Relaxed structures from a DFT study of S on O's site in La2O3 (Ia-3)

They can include metastable forms and reference structures, such as a clean host or a free molecule. Learned potentials proposed many of the starting structures, and made any amorphous part.

A periodic cell (La64O95S, charge +6), relaxed in r2SCAN:
160
Lattice="-11.3787 -11.3787 0 -11.3787 0 -11.3787 0 -11.3787 -11.3787" pbc="T T T"
O -13.025 -12.845 -21.57
O -15.947 -15.514 -21.308
O -18.543 -18.225 -21.187
La -13.962 -11.378 -19.951
La -14.582 -17.074 -19.92
La -17.099 -14.256 -19.594
La -11.401 -8.523 -19.587
O -18.54 -15.921 -18.652
O -15.63 -12.579 -18.652
O -18.209 -21.139 -18.546
O -15.95 -18.631 -18.531
O -12.573 -13.02 -18.469
O -9.885 -10.195 -18.493
O -21.175 -18.533 -18.235
O -15.478 -15.593 -18.221
O -12.898 -10.013 -18.171
La -11.32 -11.533 -17.363
La -19.732 -20.097 -17.244
La -14.273 -19.6 -17.068
La -17.083 -17.048 -17.053
La -19.946 -14.543 -17.071
La -14.366 -13.956 -17.14
O -15.567 -21.296 -15.897
O -18.653 -18.501 -15.922
O -12.965 -15.504 -15.889
O -15.572 -9.922 -15.95
O -9.861 -12.799 -15.801
O -12.591 -18.62 -15.625
O -18.249 -15.467 -15.599
O -15.926 -12.984 -15.617
O -12.443 -7.341 -15.642
O -15.636 -18.228 -15.458
O -9.911 -16.002 -15.524
O -21.327 -15.924 -15.504
O -7.345 -10.145 -15.521
O -12.713 -12.201 -15.108
La -11.359 -14.548 -14.612
La -17.081 -19.881 -14.529
La -13.939 -5.671 -14.251
La -13.948 -17.11 -14.202
La -19.584 -17.01 -14.228
La -14.988 -11.38 -14.221
S -11.781 -11.362 -14.217
La -8.698 -11.395 -14.224
La -3.202 -11.384 -14.227
La -11.414 -19.92 -13.914
La -17.135 -14.261 -13.853
La -5.696 -14.271 -13.928
La -11.329 -8.245 -13.852
O -11.17 -12.376 -13.259
O -12.713 -10.525 -13.331
O -12.887 -21.593 -12.956
O -9.952 -18.225 -12.957
O -15.589 -15.884 -12.942
O -7.33 -12.614 -12.948
O -18.564 -12.53 -12.948
O -9.926 -6.762 -12.947
O -12.467 -15.495 -12.843
O -21.644 -12.974 -12.821
O -15.94 -9.781 -12.838
O -4.596 -9.81 -12.839
O -6.865 -7.239 -12.846
O -12.591 -4.156 -12.832
O -9.834 -9.894 -12.736
O -4.183 -12.854 -12.557
O -12.922 -7.286 -12.588
O -13.011 -18.531 -12.545
O -18.673 -15.584 -12.524
O -7.279 -15.633 -12.533
O -15.573 -12.838 -12.498
La -8.573 -19.603 -11.386
La -17.062 -17.044 -11.36
La -14.213 -14.517 -11.384
La -19.967 -13.891 -11.378
La -5.686 -11.366 -11.37
La -0.044 -11.37 -11.384
La -2.876 -8.858 -11.385
La -8.501 -8.167 -11.374
La -14.271 -3.171 -11.386
La -11.412 -17.128 -11.346
La -17.165 -11.395 -11.318
La -14.364 -8.815 -11.319
La -11.411 -5.654 -11.318
La -8.386 -14.036 -11.232
La -11.28 -11.208 -11.015
O -7.329 -9.932 -10.261
O -9.798 -15.615 -10.228
O -12.878 -12.729 -10.248
O -18.698 -9.922 -10.186
O -15.478 -7.169 -10.247
O -4.135 -7.15 -10.213
O -9.846 -4.231 -10.209
O -12.614 -9.713 -9.96
O -10.237 -18.675 -9.897
O -15.89 -15.445 -9.929
O -18.289 -12.957 -9.892
O -6.844 -13.017 -9.922
O -9.872 -12.581 -9.903
O -1.215 -9.795 -9.883
O -10.234 -7.307 -9.936
O -12.86 -15.865 -9.797
O -15.638 -10.188 -9.806
O -4.278 -10.24 -9.795
O -7.176 -6.848 -9.807
O -12.885 -4.54 -9.794
O -9.975 -1.142 -9.725
La -11.405 -14.247 -8.857
La -17.1 -8.511 -8.871
La -5.71 -8.514 -8.864
La -11.414 -2.878 -8.886
La -8.867 -17.072 -8.543
La -19.599 -11.406 -8.545
La -13.963 -11.381 -8.498
La -8.206 -11.363 -8.525
La -8.874 -5.694 -8.54
La -3.186 -5.688 -8.542
La -11.416 -8.506 -8.185
La -5.704 -2.866 -8.219
O -9.974 -10.25 -7.361
O -15.653 -12.529 -7.274
O -1.48 -6.894 -7.295
O -12.887 -6.847 -7.284
O -7.18 -4.528 -7.273
O -10.234 -15.481 -7.176
O -12.591 -12.974 -7.181
O -6.901 -9.804 -7.18
O -4.529 -7.303 -7.158
O -10.238 -4.089 -7.147
O -7.306 -12.845 -6.886
O -13.018 -9.921 -6.872
O -9.843 -7.157 -6.868
O -4.135 -4.235 -6.866
O -7.319 -1.456 -6.828
La -5.78 -11.367 -5.751
La -11.413 -5.74 -5.76
La -11.406 -17.028 -5.733
La -14.25 -13.912 -5.69
La -11.418 -11.398 -5.693
La -8.585 -8.872 -5.7
La -2.859 -8.233 -5.706
La -5.693 -5.706 -5.716
La -8.511 -3.208 -5.715
La -5.688 -0.032 -5.705
O -7.297 -7.176 -4.553
O -9.84 -12.855 -4.529
O -1.633 -4.258 -4.529
O -10.259 -9.796 -4.257
O -6.873 -4.133 -4.234
O -4.59 -1.584 -4.235
O -12.883 -12.559 -4.115
O -7.184 -10.233 -4.129
O -4.211 -6.872 -4.137
La -11.411 -14.232 -3.164
La -5.76 -8.498 -3.222
La -8.211 -5.749 -2.85
La -8.904 -11.385 -2.849
O -4.248 -4.552 -1.624
O -6.876 -7.294 -1.478
O -9.842 -9.918 -1.17
La -5.713 -5.713 -0.025

A periodic cell (La64O95S, charge +5, atomic moments summing to 0.8 μB), relaxed in r2SCAN:
160
Lattice="-11.3787 -11.3787 0 -11.3787 0 -11.3787 0 -11.3787 -11.3787" pbc="T T T"
O -12.994 -12.833 -21.563
O -15.915 -15.499 -21.294
O -18.52 -18.221 -21.174
La -14.555 -17.065 -19.908
La -13.956 -11.371 -19.948
La -17.101 -14.238 -19.609
La -11.388 -8.503 -19.586
O -15.625 -12.571 -18.65
O -18.525 -15.909 -18.643
O -18.191 -21.123 -18.538
O -15.921 -18.626 -18.528
O -12.58 -13.024 -18.492
O -9.869 -10.178 -18.537
O -21.161 -18.532 -18.218
O -15.464 -15.59 -18.213
O -12.892 -10.001 -18.173
La -11.297 -11.534 -17.42
La -19.726 -20.126 -17.207
La -14.244 -19.588 -17.061
La -17.066 -17.051 -17.052
La -19.927 -14.538 -17.061
La -14.336 -13.966 -17.124
O -15.542 -21.286 -15.892
O -18.643 -18.502 -15.921
O -12.942 -15.468 -15.855
O -15.549 -9.917 -15.933
O -9.883 -12.744 -15.846
O -12.566 -18.604 -15.614
O -18.228 -15.465 -15.594
O -15.906 -12.98 -15.605
O -12.437 -7.325 -15.632
O -15.621 -18.225 -15.461
O -21.308 -15.92 -15.487
O -9.904 -15.927 -15.475
O -7.329 -10.156 -15.515
O -12.675 -12.211 -15.155
La -17.075 -19.892 -14.528
La -11.283 -14.427 -14.471
S -11.744 -11.251 -14.356
La -13.918 -17.073 -14.202
La -19.561 -17.007 -14.226
La -14.958 -11.38 -14.216
La -3.174 -11.371 -14.215
La -13.917 -5.658 -14.239
La -8.706 -11.488 -14.149
La -11.394 -19.901 -13.9
La -5.655 -14.254 -13.906
La -17.12 -14.261 -13.846
La -11.31 -8.214 -13.843
O -12.675 -10.507 -13.357
O -7.146 -12.575 -12.953
O -12.86 -21.579 -12.946
O -9.927 -18.212 -12.948
O -15.605 -15.894 -12.935
O -18.536 -12.517 -12.937
O -9.9 -6.745 -12.931
O -12.515 -15.502 -12.822
O -21.619 -12.961 -12.809
O -10.192 -13.009 -12.768
O -9.861 -9.895 -12.781
O -15.891 -9.775 -12.829
O -4.566 -9.798 -12.833
O -6.87 -7.25 -12.837
O -12.56 -4.142 -12.827
O -12.903 -7.261 -12.574
O -12.99 -18.524 -12.538
O -18.666 -15.577 -12.518
O -7.261 -15.614 -12.53
O -15.547 -12.837 -12.501
O -4.11 -12.847 -12.54
La -8.552 -19.588 -11.382
La -5.701 -17.064 -11.384
La -14.221 -14.548 -11.361
La -19.941 -13.876 -11.37
La -5.667 -11.384 -11.359
La -0.025 -11.352 -11.371
La -2.865 -8.846 -11.382
La -8.502 -8.182 -11.36
La -5.687 -5.678 -11.356
La -14.236 -3.164 -11.374
La -11.398 -17.108 -11.344
La -8.482 -13.975 -11.312
La -17.128 -11.382 -11.314
La -14.298 -8.821 -11.297
La -11.382 -5.636 -11.312
La -11.25 -11.405 -11.176
O -12.899 -12.801 -10.258
O -7.32 -9.929 -10.26
O -9.794 -15.618 -10.203
O -18.661 -9.911 -10.188
O -15.441 -7.167 -10.238
O -4.131 -7.146 -10.203
O -9.819 -4.215 -10.198
O -12.535 -9.783 -10.011
O -10.219 -18.667 -9.893
O -15.907 -15.464 -9.907
O -6.862 -12.984 -9.917
O -18.256 -12.942 -9.889
O -1.198 -9.784 -9.878
O -10.218 -7.279 -9.927
O -12.858 -15.896 -9.781
O -9.902 -12.557 -9.764
O -15.598 -10.182 -9.798
O -4.258 -10.221 -9.776
O -7.179 -6.856 -9.801
O -12.852 -4.531 -9.782
O -9.947 -1.127 -9.714
La -17.066 -8.501 -8.867
La -5.704 -8.518 -8.856
La -11.389 -2.865 -8.88
La -11.395 -14.261 -8.832
La -8.847 -17.062 -8.536
La -19.568 -11.389 -8.542
La -13.91 -11.387 -8.518
La -8.209 -11.36 -8.517
La -8.865 -5.69 -8.517
La -3.184 -5.691 -8.526
La -11.393 -8.517 -8.201
La -5.688 -2.851 -8.197
O -15.628 -12.515 -7.27
O -9.941 -10.206 -7.299
O -1.471 -6.884 -7.275
O -12.86 -6.834 -7.272
O -7.169 -4.518 -7.253
O -10.215 -15.485 -7.154
O -12.566 -12.966 -7.166
O -6.879 -9.791 -7.162
O -4.522 -7.298 -7.142
O -10.22 -4.069 -7.135
O -7.292 -12.839 -6.867
O -12.991 -9.911 -6.883
O -9.835 -7.136 -6.848
O -4.12 -4.223 -6.848
O -7.303 -1.442 -6.823
La -11.383 -17.026 -5.718
La -14.23 -13.891 -5.684
La -11.393 -11.38 -5.685
La -5.763 -11.362 -5.745
La -8.573 -8.854 -5.686
La -2.844 -8.227 -5.694
La -11.407 -5.688 -5.719
La -5.683 -5.69 -5.697
La -8.507 -3.182 -5.702
La -5.675 -0.017 -5.681
O -9.816 -12.843 -4.52
O -7.276 -7.153 -4.531
O -1.611 -4.243 -4.518
O -10.24 -9.788 -4.233
O -6.859 -4.102 -4.226
O -4.555 -1.572 -4.228
O -12.856 -12.545 -4.104
O -7.16 -10.219 -4.109
O -4.194 -6.861 -4.123
La -11.386 -14.218 -3.159
La -5.741 -8.483 -3.203
La -8.884 -11.37 -2.841
La -8.194 -5.714 -2.833
O -4.215 -4.552 -1.598
O -6.852 -7.276 -1.462
O -9.817 -9.907 -1.155

A periodic cell (La32O47S, charge +4), relaxed in r2SCAN with forces of up to 0.26 eV/Å left:
80
Lattice="0 0 -11.3787 0 11.3787 0 11.3787 0 0" pbc="T T T"
La 8.513 2.489 -11.366
La 8.532 8.212 -11.358
La 2.893 8.83 -11.353
La 0.02 11.335 -11.355
La 5.696 11.366 -11.373
La 2.895 3.181 -11.329
La 0.001 5.708 -11.296
O 4.103 1.46 -10.204
O 7.285 4.217 -10.242
O 1.657 7.125 -10.186
O 9.848 9.884 -10.248
O 10.238 1.567 -9.929
O 6.846 7.265 -9.927
O 4.525 9.803 -9.898
O 7.151 1.151 -9.828
O 4.235 4.55 -9.793
O 1.476 10.237 -9.761
O 1.211 4.103 -9.72
O 9.937 6.849 -9.748
La 5.726 2.843 -8.905
La 0.023 8.541 -8.908
La 8.189 5.687 -8.559
La 2.592 5.756 -8.599
La 8.773 11.291 -8.609
La 3.195 11.358 -8.536
La 11.261 2.756 -8.224
La 5.676 8.501 -8.217
O 7.13 10.161 -7.263
O 4.655 1.547 -7.177
O 9.909 4.508 -7.246
O 4.23 6.82 -7.229
O 1.214 7.246 -7.184
O 1.493 1.274 -7.085
O 6.823 4.083 -7.146
O 10.248 9.678 -7.135
O 9.623 1.3 -6.978
O 7.309 7.139 -6.854
O 4.098 9.91 -6.845
O 1.184 3.986 -5.95
La 8.412 3.068 -5.802
La 11.184 6.082 -5.81
La 11.29 11.222 -5.826
La 3.204 2.492 -5.736
La 5.756 5.733 -5.651
La 2.874 8.225 -5.663
La 8.467 8.863 -5.667
La 5.731 11.292 -5.679
S 0.189 2.969 -5.211
O 4.189 4.236 -4.553
O 7.245 1.434 -4.522
O 1.566 10.03 -4.512
O 10.563 3.896 -4.351
O 9.705 7.163 -4.436
O 1.369 6.908 -4.156
O 4.504 7.268 -4.204
O 6.848 9.773 -4.2
O 4.143 1.19 -4.115
O 7.295 4.464 -4.106
O 9.932 10.245 -4.131
La 5.744 2.854 -3.125
La 11.37 8.577 -3.102
La 3.132 5.686 -2.858
La 2.621 11.258 -2.756
La 8.214 11.367 -2.823
La 8.832 5.722 -2.744
La 5.704 8.503 -2.505
La 0.026 2.865 -2.21
O 9.953 1.156 -1.561
O 7.181 6.817 -1.601
O 4.237 10.187 -1.59
O 6.861 1.572 -1.458
O 4.51 4.107 -1.475
O 1.463 4.534 -1.464
O 10.231 7.254 -1.411
O 1.219 9.773 -1.431
O 1.629 1.456 -1.243
O 4.091 7.127 -1.187
O 9.841 4.208 -1.149
O 7.278 9.904 -1.149
La 5.682 5.688 -0.011

A periodic cell (La32O47S, charge +6), relaxed in r2SCAN with forces of up to 0.24 eV/Å left:
80
Lattice="0 0 -11.3787 0 11.3787 0 11.3787 0 0" pbc="T T T"
La 8.481 2.481 -11.351
La 2.936 3.173 -11.362
La 0.001 5.743 -11.323
La 0.035 11.289 -11.347
O 4.138 1.454 -10.252
O 7.274 4.206 -10.267
O 1.643 7.152 -10.232
O 9.778 9.882 -10.243
O 6.849 7.267 -9.97
O 4.564 9.788 -9.949
O 7.169 1.103 -9.838
O 4.248 4.554 -9.843
O 9.937 6.86 -9.782
O 1.473 10.198 -9.777
O 10.183 1.511 -9.734
O 1.244 4.125 -9.733
La 5.715 2.839 -8.95
La 0.021 8.517 -8.924
La 2.667 5.835 -8.697
La 8.744 11.192 -8.713
La 8.184 5.691 -8.605
La 3.223 11.345 -8.589
La 0.009 2.835 -8.334
La 5.708 8.52 -8.255
O 9.883 4.429 -7.32
O 4.245 6.85 -7.279
O 7.165 10.2 -7.272
O 1.547 1.22 -7.182
O 4.684 1.536 -7.204
O 6.73 4.149 -7.195
O 1.19 7.221 -7.211
O 10.229 9.816 -7.203
O 7.325 7.159 -6.885
O 4.095 9.89 -6.881
O 10.506 1.973 -5.908
O 0.916 3.715 -5.929
La 3.222 2.493 -5.812
La 8.215 3.204 -5.779
La 11.198 6.02 -5.828
La 0.183 11.016 -5.828
La 5.719 5.793 -5.685
La 2.898 8.183 -5.698
La 8.498 8.86 -5.687
La 5.689 11.267 -5.693
S 0.032 2.845 -5.05
O 7.242 1.439 -4.612
O 4.155 4.248 -4.607
O 9.733 7.119 -4.475
O 1.665 9.947 -4.473
O 10.459 3.829 -4.357
O 1.362 6.843 -4.199
O 4.499 7.28 -4.233
O 6.897 9.784 -4.235
O 10.033 10.225 -4.192
O 4.09 1.206 -4.148
O 7.265 4.48 -4.142
La 5.696 2.844 -3.133
La 0.008 8.524 -3.101
La 3.14 5.679 -2.87
La 8.26 11.372 -2.864
La 8.824 5.727 -2.743
La 2.637 11.257 -2.716
La 5.721 8.509 -2.558
La 0.013 2.842 -2.124
O 7.185 6.824 -1.637
O 4.255 10.188 -1.618
O 9.948 1.14 -1.474
O 6.881 1.58 -1.513
O 4.518 4.091 -1.516
O 1.465 4.529 -1.463
O 10.23 7.235 -1.448
O 1.208 9.767 -1.432
O 1.608 1.432 -1.182
O 4.112 7.128 -1.211
O 7.307 9.912 -1.208
O 9.833 4.207 -1.12
La 5.702 5.681 -0.059
La 8.518 8.2 -0.032
La 2.919 8.816 -0.001
La 5.72 11.357 -0.045

A periodic cell (La32O47S, charge +6), relaxed in HSE06:
80
Lattice="0 0 -11.3787 0 11.3787 0 11.3787 0 0" pbc="T T T"
La 5.676 0.033 -11.313
La 8.443 2.598 -11.314
La 0.021 5.703 -11.292
La 3.03 8.761 -11.224
La 0.114 0.172 -11.037
O 4.092 1.468 -10.219
O 7.334 4.233 -10.238
O 1.605 7.175 -10.217
O 9.889 10.036 -10.201
O 10.185 1.668 -9.942
O 1.207 4.091 -9.919
O 6.91 7.299 -9.94
O 4.555 9.779 -9.898
O 7.152 1.199 -9.807
O 4.27 4.553 -9.823
O 9.941 6.909 -9.801
O 1.525 10.23 -9.842
La 5.719 2.912 -8.87
La 0.023 8.504 -8.877
La 8.245 5.711 -8.55
La 3.237 0.015 -8.533
La 8.811 0.026 -8.535
La 2.575 5.709 -8.548
La 0.02 2.912 -8.193
La 5.721 8.508 -8.227
O 9.937 4.515 -7.296
O 4.267 6.868 -7.273
O 7.16 10.212 -7.274
O 1.522 1.186 -7.189
O 4.579 1.627 -7.197
O 6.893 4.13 -7.161
O 1.203 7.306 -7.17
O 10.221 9.768 -7.106
O 1.612 4.241 -6.877
O 7.332 7.187 -6.861
O 4.112 9.941 -6.874
O 9.88 1.396 -6.836
La 0.092 11.251 -5.99
La 3.066 2.668 -5.884
La 0.027 5.691 -5.796
La 8.437 8.808 -5.768
La 5.679 11.373 -5.766
La 8.55 3.162 -5.705
La 5.746 5.719 -5.705
La 2.911 8.2 -5.721
O 7.161 1.481 -4.554
O 4.17 4.257 -4.576
O 9.826 7.244 -4.508
O 1.557 9.981 -4.443
O 10.336 4.09 -4.269
O 4.064 1.25 -4.172
O 1.515 6.771 -4.158
O 4.561 7.287 -4.226
O 6.859 9.808 -4.247
O 7.218 4.534 -4.115
O 10.094 10.579 -3.741
La 5.686 2.938 -3.204
La 0.06 8.218 -3.238
La 2.712 0.005 -2.85
La 3.26 5.715 -2.858
La 7.829 0.022 -2.849
S 11.024 0.028 -2.85
La 8.848 5.692 -2.85
La 0.087 3.166 -2.47
La 5.695 8.475 -2.5
O 10.097 0.868 -1.972
O 0.248 10.392 -1.894
O 1.498 4.647 -1.567
O 7.226 6.874 -1.6
O 6.845 1.604 -1.454
O 4.562 4.146 -1.485
O 10.31 7.243 -1.469
O 4.082 10.174 -1.548
O 1.576 1.509 -1.358
O 9.863 4.126 -1.21
O 4.164 7.171 -1.131
O 7.169 9.934 -1.149
La 2.917 3.219 0
La 5.749 5.712 -0.007
La 8.57 8.257 -0.014

A periodic cell (La32O47S, charge +5, net moment 1 μB), relaxed in HSE06 with forces of up to 0.17 eV/Å left:
80
Lattice="0 0 -11.3787 0 11.3787 0 11.3787 0 0" pbc="T T T"
La 5.676 0.005 -11.319
La 8.463 2.591 -11.312
La 0.007 5.721 -11.293
La 2.894 8.818 -11.336
La 0.129 11.371 -11.185
O 4.08 1.473 -10.255
O 7.319 4.231 -10.245
O 1.585 7.17 -10.205
O 9.851 9.973 -10.239
O 10.211 1.61 -10.001
O 1.194 4.104 -9.927
O 6.87 7.285 -9.934
O 4.512 9.81 -9.917
O 7.158 1.21 -9.808
O 4.239 4.54 -9.829
O 9.917 6.874 -9.792
O 1.464 10.255 -9.716
La 5.707 2.904 -8.889
La 0.001 8.486 -8.876
La 3.223 0.018 -8.558
La 8.818 0.016 -8.581
La 2.551 5.712 -8.544
La 8.217 5.704 -8.548
La 0.007 2.908 -8.224
La 5.68 8.527 -8.249
O 9.921 4.521 -7.293
O 4.24 6.879 -7.269
O 7.136 10.218 -7.299
O 1.514 1.222 -7.202
O 4.566 1.642 -7.201
O 6.873 4.125 -7.168
O 1.189 7.315 -7.158
O 10.187 9.755 -7.145
O 9.867 1.398 -6.865
O 1.584 4.254 -6.866
O 7.306 7.187 -6.865
O 4.086 9.947 -6.872
La 0.097 11.241 -6.068
La 3.038 2.651 -5.864
La 5.657 0.002 -5.769
La 0 5.739 -5.769
La 8.438 8.801 -5.777
La 8.538 3.172 -5.715
La 5.725 5.721 -5.71
La 2.887 8.213 -5.72
O 7.16 1.481 -4.559
O 4.151 4.267 -4.575
O 9.819 7.281 -4.485
O 1.5 10.033 -4.486
O 10.314 4.115 -4.275
O 6.863 9.812 -4.26
O 4.055 1.247 -4.181
O 4.545 7.302 -4.238
O 7.196 4.535 -4.132
O 1.49 6.834 -4.121
O 10.112 10.568 -3.781
La 5.66 2.925 -3.21
La 0.121 8.337 -3.104
S 11.033 0.142 -2.994
La 7.819 0.017 -2.855
La 3.243 5.736 -2.862
La 8.845 5.732 -2.868
La 2.672 11.294 -2.782
La 0.08 3.201 -2.481
La 5.699 8.482 -2.505
O 10.111 0.878 -2.004
O 1.489 4.668 -1.568
O 7.189 6.854 -1.595
O 4.248 10.215 -1.578
O 6.868 1.606 -1.468
O 4.534 4.142 -1.489
O 10.245 7.229 -1.457
O 1.518 1.511 -1.417
O 1.177 9.777 -1.396
O 9.86 4.139 -1.215
O 4.137 7.184 -1.16
O 7.222 9.927 -1.154
La 2.891 3.216 -0.009
La 5.706 5.715 -0.009
La 8.546 8.224 -0.005

A periodic cell (La32O47S, charge +4), relaxed in HSE06:
80
Lattice="0 0 -11.3787 0 11.3787 0 11.3787 0 0" pbc="T T T"
La 8.54 8.215 -11.377
La 5.686 0.013 -11.322
La 8.497 2.576 -11.33
La 0.021 5.734 -11.308
La 2.944 8.773 -11.301
La 0.121 11.287 -11.302
O 9.85 9.94 -10.251
O 4.095 1.483 -10.241
O 7.342 4.22 -10.241
O 1.593 7.149 -10.169
O 10.246 1.572 -10.034
O 1.195 4.112 -9.921
O 6.859 7.276 -9.922
O 4.557 9.857 -9.879
O 7.182 1.213 -9.811
O 4.251 4.536 -9.821
O 9.926 6.871 -9.784
O 1.458 10.268 -9.733
La 5.721 2.899 -8.889
La 0.015 8.5 -8.873
La 3.206 0.025 -8.562
La 8.846 0.016 -8.601
La 2.556 5.705 -8.527
La 8.222 5.707 -8.541
La 0.003 2.905 -8.233
La 5.689 8.541 -8.231
O 9.924 4.532 -7.281
O 4.246 6.885 -7.259
O 7.146 10.234 -7.294
O 1.501 1.239 -7.181
O 4.558 1.654 -7.196
O 6.874 4.136 -7.161
O 1.189 7.315 -7.146
O 10.198 9.772 -7.143
O 9.846 1.428 -6.898
O 1.581 4.256 -6.853
O 7.318 7.2 -6.851
O 4.081 9.955 -6.868
La 0.057 11.282 -6.008
La 5.649 0.009 -5.765
La 3.027 2.642 -5.848
La 8.457 8.83 -5.757
La 8.537 3.181 -5.709
La 5.728 5.736 -5.697
La 0.002 5.759 -5.741
La 2.873 8.228 -5.709
O 7.139 1.499 -4.57
O 4.142 4.279 -4.571
O 9.818 7.288 -4.487
O 1.512 10.026 -4.494
O 10.311 4.131 -4.264
O 6.849 9.817 -4.263
O 4.037 1.24 -4.163
O 4.538 7.309 -4.233
O 7.194 4.546 -4.123
O 1.475 6.883 -4.093
O 10.026 10.617 -3.883
La 5.648 2.926 -3.208
La 0.118 8.441 -3.074
S 11.001 0.175 -3.01
La 7.834 0.033 -2.86
La 3.224 5.746 -2.854
La 8.863 5.753 -2.869
La 2.643 11.253 -2.743
La 0.049 3.155 -2.481
La 5.712 8.485 -2.503
O 10.029 1 -2.033
O 1.487 4.639 -1.569
O 7.197 6.849 -1.59
O 4.299 10.221 -1.579
O 6.865 1.628 -1.466
O 4.524 4.136 -1.486
O 1.533 1.485 -1.364
O 10.242 7.259 -1.45
O 1.362 9.611 -1.335
O 9.861 4.17 -1.206
O 4.173 7.153 -1.165
O 7.244 9.926 -1.147
La 2.88 3.206 -0.009
La 5.721 5.691 -0.013

A periodic cell (La32O47S, charge +3, net moment 1 μB), relaxed in HSE06:
80
Lattice="0 0 -11.3787 0 11.3787 0 11.3787 0 0" pbc="T T T"
La 2.889 3.178 -11.362
La 8.525 8.202 -11.37
La 5.705 11.36 -11.36
La 8.504 2.47 -11.323
La 0.005 5.707 -11.325
La 2.866 8.827 -11.333
La 11.376 11.313 -11.32
O 4.099 1.446 -10.21
O 7.283 4.209 -10.213
O 1.561 7.163 -10.223
O 9.776 9.906 -10.192
O 10.236 1.551 -9.851
O 1.169 4.081 -9.927
O 6.854 7.269 -9.925
O 4.515 9.811 -9.889
O 7.164 1.128 -9.787
O 4.244 4.516 -9.831
O 9.909 6.842 -9.783
O 1.453 10.222 -9.734
La 5.689 2.839 -8.909
La 11.372 8.5 -8.885
La 2.591 5.726 -8.586
La 8.834 11.331 -8.553
La 8.199 5.693 -8.544
La 3.183 11.36 -8.527
La 0.042 2.876 -8.183
La 5.698 8.537 -8.206
O 4.572 1.596 -7.167
O 6.78 4.108 -7.163
O 9.905 4.501 -7.245
O 4.246 6.88 -7.248
O 10.182 9.727 -7.151
O 7.15 10.207 -7.235
O 1.467 1.2 -7.051
O 1.159 7.316 -7.139
O 1.741 4.331 -6.969
O 7.278 7.146 -6.853
O 9.764 1.388 -6.795
O 4.093 9.922 -6.849
La 3.035 2.636 -5.833
La 8.326 3.135 -5.78
La 0.081 5.778 -5.805
La 11.358 11.095 -5.783
La 5.694 5.744 -5.67
La 2.885 8.203 -5.68
La 8.484 8.81 -5.655
La 5.665 11.329 -5.672
S 11.337 2.671 -5.099
O 7.197 1.448 -4.536
O 4.155 4.258 -4.518
O 9.81 7.044 -4.511
O 1.598 9.957 -4.476
O 10.381 3.733 -4.305
O 4.527 7.287 -4.205
O 6.846 9.787 -4.207
O 4.063 1.223 -4.124
O 7.234 4.482 -4.126
O 1.459 6.835 -4.132
O 9.934 10.158 -4.113
La 5.67 2.837 -3.151
La 0.004 8.482 -3.132
La 3.179 5.694 -2.826
La 8.822 5.723 -2.788
La 8.203 11.369 -2.84
La 2.612 11.253 -2.742
La 5.708 8.514 -2.499
La 11.356 2.828 -2.176
O 7.184 6.825 -1.614
O 4.235 10.198 -1.578
O 9.914 1.123 -1.496
O 6.848 1.561 -1.457
O 4.53 4.11 -1.468
O 1.459 4.521 -1.536
O 10.198 7.249 -1.452
O 1.197 9.747 -1.42
O 1.591 1.425 -1.229
O 9.797 4.197 -1.164
O 7.278 9.909 -1.165
O 4.122 7.145 -1.146
La 5.704 5.676 -0.004

A periodic cell (La32O47S, charge +2), relaxed in HSE06 with forces of up to 0.13 eV/Å left:
80
Lattice="0 0 -11.3787 0 11.3787 0 11.3787 0 0" pbc="T T T"
La 8.539 8.189 -11.367
La 5.682 11.36 -11.364
La 8.497 2.472 -11.325
La 2.892 3.177 -11.342
La 0.014 5.72 -11.311
La 2.862 8.822 -11.34
La 11.376 11.309 -11.328
O 4.098 1.442 -10.194
O 7.284 4.205 -10.192
O 1.569 7.17 -10.206
O 9.826 9.868 -10.226
O 10.245 1.556 -9.922
O 1.161 4.075 -9.925
O 6.862 7.25 -9.918
O 4.515 9.796 -9.894
O 7.131 1.136 -9.81
O 4.26 4.511 -9.815
O 9.922 6.842 -9.763
O 1.461 10.214 -9.742
La 5.706 2.833 -8.878
La 0.003 8.508 -8.851
La 2.591 5.716 -8.574
La 8.796 11.314 -8.577
La 8.219 5.674 -8.523
La 3.179 11.353 -8.515
La 0.002 2.829 -8.176
La 5.695 8.514 -8.204
O 4.566 1.587 -7.159
O 9.937 4.498 -7.228
O 4.253 6.862 -7.235
O 7.127 10.173 -7.232
O 1.456 1.188 -7.077
O 6.845 4.07 -7.136
O 1.178 7.283 -7.125
O 10.183 9.734 -7.134
O 9.65 1.343 -6.984
O 1.755 4.293 -6.992
O 7.281 7.125 -6.851
O 4.103 9.912 -6.846
La 3.012 2.635 -5.823
La 8.46 3.074 -5.766
La 0.109 5.722 -5.761
La 11.239 11.242 -5.791
La 5.73 5.708 -5.658
La 2.877 8.213 -5.674
La 8.489 8.801 -5.661
La 5.673 11.332 -5.671
S 0.057 2.791 -4.89
O 7.228 1.431 -4.528
O 4.161 4.248 -4.527
O 9.825 7.059 -4.523
O 1.553 10.006 -4.506
O 10.36 3.89 -4.17
O 4.536 7.274 -4.203
O 6.836 9.775 -4.204
O 4.085 1.207 -4.123
O 7.239 4.475 -4.111
O 1.479 6.854 -4.117
O 9.896 10.175 -4.115
La 5.691 2.837 -3.166
La 0 8.509 -3.168
La 3.189 5.684 -2.823
La 8.856 5.7 -2.803
La 2.601 11.253 -2.763
La 8.194 11.359 -2.824
La 5.71 8.498 -2.497
La 11.357 2.854 -2.111
O 7.194 6.813 -1.613
O 4.224 10.188 -1.592
O 9.9 1.112 -1.505
O 6.832 1.557 -1.458
O 4.545 4.098 -1.463
O 1.482 4.552 -1.502
O 10.212 7.258 -1.46
O 1.203 9.742 -1.441
O 1.621 1.42 -1.225
O 9.777 4.229 -1.105
O 4.129 7.135 -1.136
O 7.266 9.896 -1.143
La 5.72 5.666 -0.002
